DFT results

According to r²SCAN+rVV10, ordered VS$_{0.5}$Se$_{1.5}$ (Pmn2$_{1}$) (+3% biaxial strain in the (001) plane) has a spin polarisation near the Fermi level of 66.84 %, a maximum local spin moment of 1.371 Bohr magnetons, a ΔE vs. the undeformed cell of 12.90 meV atom⁻¹ and an avg. in-plane stress (+ = tension) of 3.296 GPa.

At the r2SCAN level, BaRhSO6 (P312) shows a spin polarisation near the Fermi level of -96.23 % and a maximum local spin moment of 0.509 Bohr magnetons.

At the optPBE-vdW level, Ti2FeIr2CuGa2 (P-4m2) (P-4m2 order with 67% unlike pairs) (remark: doubtful) shows a spin polarisation near the Fermi level of 18.79 % and a maximum local spin moment of 1.155 Bohr magnetons.

According to AM05, RuSr$_{3}$O$_{6}$ (R$\bar{3}$) has a spin polarisation near the Fermi level of 72.39 % and a maximum local spin moment of 1.274 Bohr magnetons.

According to rev-vdW-DF2, NiCoCl$_{6}$ (P$\bar{3}$1m) (+3% uniaxial strain along [0001], other dimensions held) has a spin polarisation near the Fermi level of 97.47 %, a maximum local spin moment of 0.760 Bohr magnetons, a ΔE vs. the undeformed cell of 4.683 meV atom⁻¹ and an applied uniaxial stress (σ > 0 for tension) of 2.692 GPa.

At the r2SCAN level, GaCoF6 (R-3) (-1.5% uniaxial strain along [0001]) shows a spin polarisation near the Fermi level of -100 %, a maximum local spin moment of 3.248 Bohr magnetons, a ΔE vs. the undeformed cell of 0.794 meV atom⁻¹ and an applied uniaxial stress (σ > 0 for tension) of -1.441 GPa.

According to r2SCAN, TiScPbBaO$_{6}$ (F$\bar{4}$3m) has a spin polarisation near the Fermi level of -89.06 % and a maximum local spin moment of 0.181 Bohr magnetons.

According to PBEsol, double perovskite OsNiBa$_{2}$O$_{6}$ has a spin polarisation near the Fermi level of 66.06 %.

According to HSE06, SrFeCr2O8 (P-3m1) has a spin polarisation near the Fermi level of -100 %.

According to r2SCAN, MnCo3Ga2 (P-3m1) (+1.2% uniaxial strain along [1-100]) (remark: doubtful) has a spin polarisation near the Fermi level of 17.99 %.

At the PBEsol level, Y2Co5P2 (P4/mmm) shows a spin polarisation near the Fermi level of -30.26 %, an isotropic shear modulus μ (Hill approximation) of 86.02 GPa, an aggregate Young's modulus Y (VRH) of 215.3 GPa, a C$_{11}$ of 264.5 GPa, a C$_{12}$ of 76.51 GPa and a C$_{13}$ of 99.89 GPa.

At the SCAN level, CuCr2S4 (Fd-3m) (started as I41/amd) (remark: doubtful: differences from other cells or methods may come from unequal k-meshes, smearings or other settings) shows a spin polarisation near the Fermi level of 62.82 %.

At the PBEsol level, UPd4Sn (F-43m) shows a spin polarisation near the Fermi level of 60.54 %, an isotropic shear modulus μ (Hill approximation) of 52.87 GPa, an aggregate Young's modulus Y (VRH) of 143.1 GPa, a C$_{44}$ of 65.39 GPa, a v$_{t}$ (polycrystal) of 2.066 km/s and a Debye temperature from elastic wave velocities of 266.6 K.

According to PBEsol, MnCo2Al (Fm-3m) (+0.8% biaxial strain in the (110) plane) (remark: doubtful) has a spin polarisation near the Fermi level of 82.14 %.

According to r2SCAN, Al$_{4}$Ni$_{2}$CoIr (Cm) has a spin polarisation near the Fermi level of -10.54 % and a maximum local spin moment of 1.175 Bohr magnetons.

According to r²SCAN+rVV10, VMnCl$_{4}$I$_{2}$ (C2/m) has a spin polarisation near the Fermi level of 100 % and a maximum local spin moment of 4.167 Bohr magnetons.

At the r2SCAN level, Ag2Cu2O3 (I41/amd) shows a spin polarisation near the Fermi level of 11.00 %.

According to vdW-DF2, KPrS2 (R-3m) (+0.8% biaxial strain in the (0001) plane) has a spin polarisation near the Fermi level of 100 % and a maximum local spin moment of 1.909 Bohr magnetons.

At the PBEsol level, TmMn2Ge2 (I4/mmm) (+3% biaxial strain in the (110) plane) shows a spin polarisation near the Fermi level of -79.14 %, a maximum local spin moment of 2.138 Bohr magnetons, a ΔE vs. the undeformed cell of 20.03 meV atom⁻¹ and an avg. in-plane stress (+ = tension) of 6.197 GPa. Measurements on unstrained TmMn2Ge2 (I4/mmm) find an ordered moment of 6.63 μB (polycrystal, for Tm, 2 K, neutron powder diffraction).

According to rVV10, AlCuPtRu (F$\bar{4}$3m) (remark: doubtful) has a spin polarisation near the Fermi level of -22.97 % and a maximum local spin moment of 0.532 Bohr magnetons.

According to HSE06, BiZrEr (P4/nmm) (at 6 GPa) has a spin polarisation near the Fermi level of -72.90 % and a maximum local spin moment of 2.293 Bohr magnetons.

At the r2SCAN level, Pb3Ni2O5 (Cmmm) (remark: doubtful) shows a spin polarisation near the Fermi level of -32.58 %.

At the HSE06 level, Sn$_{3}$NiCr$_{2}$ (Cmmm) (remark: doubtful) shows a spin polarisation near the Fermi level of 3.36 %.

At the r2SCAN level, Sc4FeCo3 (P4/mmm) shows a spin polarisation near the Fermi level of -36.50 % and a maximum local spin moment of 2.424 Bohr magnetons.

According to r2SCAN, SrEuAu4Sn4 (P4mm) has a spin polarisation near the Fermi level of 39.87 % and a maximum local spin moment of 6.522 Bohr magnetons.

According to AM05, Ta3MnFe2 (P4/mmm) has a spin polarisation near the Fermi level of 61.77 %.

At the r2SCAN level, InRuO$_{4}$ (P2$_{1}$/c) (+3% biaxial strain in the (001) plane) shows a spin polarisation near the Fermi level of 54.17 %, a maximum local spin moment of 1.997 Bohr magnetons and an avg. in-plane stress (+ = tension) of 7.190 GPa.

At the PBEsol level, Ni$_{2}$Fe$_{3}$Mn$_{2}$ (I4mm) (-3% biaxial strain in the (110) plane, other dimensions held) (remark: doubtful: the cells may be in different spin or electronic states, so their differences needn't come from the stated change) shows a spin polarisation near the Fermi level of 17.68 %, a maximum local spin moment of 1.747 Bohr magnetons and a ΔE vs. the undeformed cell of 17.00 meV atom⁻¹.

At the r2SCAN level, MnFe3Pt3Ni (Pmm2) shows a spin polarisation near the Fermi level of -42.70 % and a maximum local spin moment of 3.763 Bohr magnetons.

According to r2SCAN, Cu$_{2}$Ag$_{2}$EuBaGe$_{4}$ (C222) (+2% uniaxial strain along [001], other dimensions held) has a spin polarisation near the Fermi level of 37.08 %, a maximum local spin moment of 6.838 Bohr magnetons, a ΔE vs. the undeformed cell of 2.695 meV atom⁻¹ and an applied uniaxial stress (σ > 0 for tension) of 2.056 GPa.

At the PBEsol level, Cs2NaVI6 (P-3m1) shows a spin polarisation near the Fermi level of 100 %, a maximum local spin moment of 1.930 Bohr magnetons, an isotropic shear modulus μ (Hill approximation) of 4.29 GPa, an aggregate Young's modulus Y (VRH) of 11.17 GPa, a C$_{11}$ of 26.26 GPa and a C$_{12}$ of 9.35 GPa.

According to PBEsol, CoAuIn (Imma) has a spin polarisation near the Fermi level of -53.31 % and a maximum local spin moment of 1.031 Bohr magnetons.